DFT results

With DFT-HSE06, we obtain for Al3PtNb2 in Cmmm, No. 65 (+2% (001) biaxial strain) (remark: without LO-TO splitting) a highest phonon wavenumber at q = 0 (without LO–TO splitting) of 348 cm-1.
With DFT-r2SCAN, we obtain for PtSnHfSe6 in Cm, No. 8 (same cell size and shape as TiSnPtSe6) a computed minimum vertical band gap of 1.259 eV.
Calculations on TiIrRhIn in I-4m2 (+1% biaxial strain in the (001) plane, other dimensions held) with SCAN+rVV10 yield an electronic density of states near the Fermi level (within about 0.2 eV) of 0.274 states/eV per atom, an average electron speed at the Fermi level of 6.707 10⁵ m/s, an elastic strain energy of 3.687 meV/atom and an avg. in-plane stress (+ = tension) of 4.657 GPa.
In the lab, CdS (F-43m) shows a highest zone-centre phonon of 246 cm⁻¹ (film, 4.1 nm, 100 K, in situ resonant Raman). Calculations on wurtzite cadmium monosulfide (uniaxially strained by +2% along [0001]) with DFT-r2SCAN (remark: without LO-TO splitting) yield a highest phonon wavenumber at q = 0 (without LO–TO splitting) of 292 cm-1.
Calculations on CdSnGeZnO4 in Pm, No. 6 with MACE-MPA-0 (machine-learned potential) yield a Debye temperature derived from elastic moduli of 228.2 K.
With DFT-HSE06, we obtain for Zr2PtAl3 in Cmmm a Debye temperature derived from elastic moduli of 407.9 K.
With DFT-PBEsol, we obtain for InTi2Hf in Pmmm, No. 47 a lattice parameter a of 3.096 Å, a b-axis lattice constant of 3.803 Å, a lattice parameter c of 6.364 Å, a crystallographic density Dx of 8.622 g/cc and a mean nearest-neighbor separation of 2.919 Å.
Calculations on Mn2FeHf3Sb6 in P-31m with DFT-HSE06 yield a computed Eg of 0.00 eV.
With DFT-r2SCAN, we obtain for Ga2InYN4 in P3m1, No. 156 a lowest q = 0 optical phonon frequency ν_opt (minus sign if imaginary) of 54.07 cm-1, a Tr(κL)/3 at 300 K of 28.39 W/mK, a lattice contribution to the thermal conductivity normal to the c axis at 300 K of 34.91 W/mK, a κL,c(300 K) of 15.36 W/mK and an average lattice thermal conductivity of the isotopically pure crystal at 300 K of 29.00 W/mK.
With DFT-r2SCAN, we obtain for BiCdMgLi2Sb in Pmm2, No. 25 ([001]–[100] shear strain: +1.8%) (remark: without LO-TO splitting) a highest phonon wavenumber at q = 0 (without LO–TO splitting) of 313 cm-1.
In experiments on unstrained Fe (Im-3m), the volume is 11.84 Å³/atom (diffraction). Calculations on A15 elemental iron (+1.2% (001) biaxial strain) with DFT-PBEsol yield an average volume per atom of 11.1 Å3/atom.
Calculations on Ca3SrSiGeO8 in C2, No. 5 with DFT-PBEsol yield a bulk modulus K of 97 GPa.
Calculations on Y2NBi in P4/nmm, No. 129 (+2% (110) biaxial strain) with DFT-r2SCAN yield a lattice strain Δd/d0 of the (110) planes of -0.482 %.
Calculations on CaCs2O2 in P-3m1, No. 164 with DFT-r2SCAN (remark: without LO-TO splitting) yield a highest phonon wavenumber at q = 0 (without LO–TO splitting) of 412 cm-1.
With DFT-PBEsol, we obtain for Tl2Pt2AgLa in Cccm, No. 66 an E_f of -0.23 eV atom⁻¹.
Calculations on Sn3Pb3Se2Te4 in C2/m, No. 12 (+1.5% (010) biaxial strain) with SevenNet-0 (machine-learned potential) (remark: without LO-TO splitting) yield a highest phonon wavenumber at q = 0 (without LO–TO splitting) of 129 cm-1.